* Ca₃Ga₂Sn₂ in Immm, no. 71: DFT-r2SCAN bulk modulus 46 GPa
* tricalcium aluminate (Ca₃Al₂O₆) in I4/mmm, no. 139: Boltzmann equation in r2SCAN relative coherence contribution to the lattice thermal conductivity at 600 K (BTE, r2SCAN) 26.00 %, lattice thermal conductivity anisotropy ratio κ_max/κ_min at 600 K (BTE, r2SCAN) 1.81, lattice contribution to the thermal conductivity along the least conducting axis at 600 K, calculated by solving the BTE with the r²SCAN functional 2.67 W/mK, r2SCAN BTE mode-averaged phonon linewidth normalized by frequency at 600 K 6.40 %, orientationally averaged κ_lat at 600 K from r2SCAN 4.1 W/mK
* Y₂HgO₄ in P3̄m1, no. 164, temperature: 300: DFT-HSE06 HSE06 lattice thermal conductivity κ_lat in the c direction at 300 K from the phonon Boltzmann equation 6.00 W/mK
* wurtzite cadmium sulphide: a calculation of effective masses (r2SCAN on HSE06's structure, without spin-orbit coupling) splitting between the spin-up and spin-down conduction band minima 0.00 eV, splitting between the lowest and next conduction bands at the conduction band minimum 1.59 eV, minimum splitting between the top two valence bands near the VBM 0.00 eV, smallest principal effective mass of holes 1.18 m_e, effective hole mass m_h* along the direction of largest mass 1.45 m_e, magnitude of the exchange splitting of the valence band edge 0.00 eV [lab value: hole mass = 0.8 m_e (300 K)]
* NaScCl₄ in Pbcn, no. 60: DFT-r2SCAN atomic volume 25 Å3/atom [lab value: volume = 25.52 Å³/atom (diffraction)]
* AuScS2 in R-3m: DFT-r2SCAN theoretical E_g 1.4 eV
* TaFeB₃ in Cmcm, no. 63: DFT-r2SCAN magnetic moment per atom 0.0 μB/atom
* CaMgPd in Pnma, no. 62: DFT-r2SCAN density 4.23 g/cm³, decomposition energy (negative if stable) -22 meV/atom, atomization energy per atom 3.23 eV/atom, electronic DOS g(E_F) 0.40 per eV per atom
* Ca₄Ni₂RuC₅ in C2/m, no. 12: DFT-r2SCAN atomic volume 16 Å3/atom
* Rh13Pt3 in Amm2, pH: 7: a Pourbaix diagram (r2SCAN, with tabulated energies of ions and oxides) ΔG_pbx (pH 7, 1.23 V) 1.97 eV/atom, fraction of non-O, non-H atoms dissolved or released as gas at pH 7 and 1.23 V 0.00 %, volume of O-bearing solid corrosion products normalized to the volume of material consumed (pH 7, 1.23 V) 2.2
* HfSnO4 in Cmmm: r2SCANh formation energy per atom -2.8 eV/atom
* PdAuPb₄ in I422, no. 97, pair: Au Pd: a learned potential energy cost of the most favorable two-atom site exchange from a machine learning interatomic potential, in cells relaxed by that potential and not by DFT -0.06 eV, MLIP energy of the most stable alternative ordering relative to the crystal (smallest cells, or any cell if clearly below the crystal, relaxed with the MLIP but not DFT) -5 meV/atom